Simulation summary

formula, symmetry, case, method, remark, result, experimental value
As1 Gd1 O3, P6_3/mmc, -, HSE06, -, computed minimum direct band gap 2.27 eV; mass density 6.57 g/cm^3; ΔE vs. competing phases 411 meV atom⁻¹, -
Fe1 Ni6 O7, Amm2, -, r2SCAN+U, -, mass density 6.62 g/cm^3, -
TaNbIr6, Fm-3m, -, derived from the RPA on the volume (on r2SCAN's orbitals), -, density (RPA) 20.03 g/cm^3, -
Ni1 Sb5 V3, P-3m1, -, r2SCAN+rVV10, -, mass density 7.10 g/cm^3; ΔE vs. competing phases 303 meV atom⁻¹; cohesive energy (E_coh) 3.70 eV atom⁻¹; total DOS at the Fermi energy 0.58 per eV per atom, -
As2 Cr1 Sn1 Sr1, I4mm, -, r2SCAN, -, atomic volume 23.8 A^3/atom, -
Sc3ZrO5N, I212121, -, HSE06, -, computed band gap 3.81 eV, -
Ga1 Mn4 Ni1 Rh1 Si1, Pmm2, -, r2SCAN, -, energy gain ΔE of the spin-spiral (SS) state vs. the lowest collinear state 16.6 meV per magnetic atom; twist rate of the spin spiral 206 ° per nm; pitch length of the magnetic spiral 17 angstrom; departure from collinearity between the closest mutually rotated neighbouring moments in the spiral 41 degrees, -
Be1 Ni3 Si4, P-1, -, r2SCAN, -, atomic volume 11.9 A^3/atom, -
C1 Hf2 Ta1, P6_3/mmc, -, r2SCAN, -, mass density 13.70 g/cm^3; ΔE vs. competing phases 109 meV atom⁻¹; cohesive energy (E_coh) 7.55 eV atom⁻¹; total DOS at the Fermi energy 0.81 per eV per atom, -
Li3MgBe2P3, I4mm, -, HSE06, -, computed minimum direct band gap 1.99 eV, -
Co1 Fe1 Ga2, P4/mmm, -, r2SCAN, -, atomic volume 12.1 A^3/atom, -
F3 Pb2, P6_3/mmc, -, r2SCAN+rVV10, -, formation energy per atom -2.00 eV atom⁻¹, -
Sc6 Si1, P6_3/mmc, -, r2SCAN, -, largest site-resolved magnetic moment 0.51 Bohr magnetons; saturation magnetisation μ_0M_s 0.34 T; magnitude of the spin polarization at the Fermi level 28 %; magnetic energy difference ΔE = E_other − E_FM (lowest-energy other order) 9 meV per magnetic atom, -
Cu3 O5 Zn2, C2, -, r2SCAN, -, largest site-resolved magnetic moment 0.59 Bohr magnetons; saturation magnetisation μ_0M_s 0.00 T; magnetic energy difference ΔE = E_other − E_FM (lowest-energy other order) -49 meV per magnetic atom, -
Bi2 O7 Se1, P2_1, -, a test of r2SCAN's magnetic order (no splitting calculated), not an altermagnet, average altermagnetic spin splitting (HSE06) 0.000 eV, -
Hg1 Li1 Na1 O2, Cccm, -, r2SCAN, -, total magnetic moment per atom 0.00 μB/atom, -
In3 Nb1 S6, Cm, -, r2SCAN+rVV10, -, atomic volume 23.4 A^3/atom, -
Nb7B2, Pmc21, -, r2SCAN, -, formation energy per atom -0.37 eV atom⁻¹, -
Co1 Pd6 Sr2, Fm-3m, (111)-oriented surface, r2SCAN, -, specific surface energy 1.12 J/m2, -
Pd3 Tl1, P6_3/mmc, temperature: 300, Boltzmann equation in r2SCAN, "without scattering by electrons; metallic, and in good metals electrons carry most of the heat; the lattice part leaves out scattering by electrons, so may be too high", "average κ_L at room temperature (BTE, r2SCAN) 2.24 W m⁻¹ K⁻¹; lowest principal lattice thermal conductivity at room temperature from the phonon Boltzmann equation with r2SCAN force constants 2.03 W m⁻¹ K⁻¹; κ_ph anisotropy ratio (max/min, 300 K, r2SCAN-BTE) 1.31", -
B20 FeGe, P2_13, -, r2SCAN, -, largest site-resolved magnetic moment 2.26 Bohr magnetons; saturation magnetisation μ_0M_s 0.00 T; magnitude of the spin polarization at the Fermi level 0.00 %; magnetic energy difference ΔE = E_other − E_FM (lowest-energy other order) -16.3 meV per magnetic atom, "ordered moment = 1 μB (cubic B20, for Fe, quoted from earlier work), saturation moment per atom = 0.5 μB (B20, bulk, field-saturated helimagnet)"
Bi1 Sb1 Se3, P2_1/m, -, r2SCAN+rVV10, -, G 13 GPa; Young modulus 33 GPa, -
Re1 Sc2, I4/mcm, -, r2SCAN, the magnetic order is undecided, total magnetic moment per atom 0.10 μB/atom, -
As2 Ca1 Se4, P2_1/c, -, r2SCAN, -, total magnetic moment per atom 0.00 μB/atom, -